DFT results

## VTaSe5 (I4mm)
PET-OMat-S (machine-learned potential) results
volume: 38.0 Å³/atom

## Zn7CdS6Te2 (P3m1), (11-20) biaxial strain, ε = +0.5%
PET-OMAD-S (machine-learned potential) results
elastic strain energy: 0.394 meV atom⁻¹
mean in-plane stress σ_∥ (positive = tensile): 0.565 GPa

## TiZrS4 (P3m1), lattice fixed to that of ZrSnS4
rev-vdW-DF2 results
mean nearest-neighbour (NN) spacing: 2.530 Å
mean distance d_avg of the 6 nearest atoms from the Ti site: 2.490 Å

## TlInPt (F-43m)
GGA-PBEsol results
bulk elastic modulus: 86 GPa

## In2AsSb (Pmn21)
PET-OMat-S (machine-learned potential) results
E − E(P3m1 ordering): -6.950 meV atom⁻¹

## Cd2PbSeTe2 (Cm)
r²SCAN results
effective mass of electrons: 0.34 m_0

## S (P3121), +2.4% biaxial strain in the (11-20) plane
r²SCAN+D4 results
elastic strain energy: 6.281 meV atom⁻¹
mean in-plane stress σ_∥ (positive = tensile): 1.635 GPa

## HgMgSeTe (R3m), -3% uniaxial deformation along [1-100]
r²SCAN results
elastic strain energy: 3.744 meV atom⁻¹
tension-positive uniaxial stress: -1.237 GPa

## LiInO (P4/mmm), (001) biaxial strain, ε = +0.5%
r²SCAN results
volume: 13.4 Å³/atom

## ZrSi5N8 (I-4), (001) biaxial strain, ε = -0.75%
GFN1-xTB (tight binding) results
effective mass of electrons: 3.99 m_0

## ZnCdO2 (P-4m2), (100) biaxial strain, ε = +0.5%
GGA-PBE results
c-axis length: 4.993 Å
theoretical density: 5.952 g/cm³
mean nearest-neighbour (NN) spacing: 2.072 Å
distance from cadmium to the closest atom in its first coordination shell: 2.224 Å
d_max from Cd to its first coordination shell: 2.225 Å
strain along the (100) plane normal: -0.518 %

## GaAlSb2 (P-4m2)
PET-OMAD-S (machine-learned potential) results
volume: 28.8 Å³/atom

## InNaO2 (R-3m)
GGA-PBE results
volume: 12.9 Å³/atom

## NbSn2 (Fddd), -0.5% uniaxial strain along [010]
LDA results
cell length a: 5.612 Å
length of lattice vector b: 9.683 Å
c-axis length: 18.93 Å
theoretical density: 8.532 g/cm³
mean nearest-neighbour (NN) spacing: 2.843 Å
distance from niobium to the closest atom in its first coordination shell: 2.799 Å
lab value: NbSn2 (Fddd): a = 5.648, b = 9.86, c = 19.127 Å (diffraction, on the paper's own axes); unstrained NbSn2 (Fddd): density = 8.08 g/cm³

## GeSi5N8 (F-43m)
PBE+rVV10L results
volume: 8.7 Å³/atom

## CdI2-type VCl2
LDA+U results
remark: not the ground state
maximum atom-resolved spin moment: 2.701 Bohr magnetons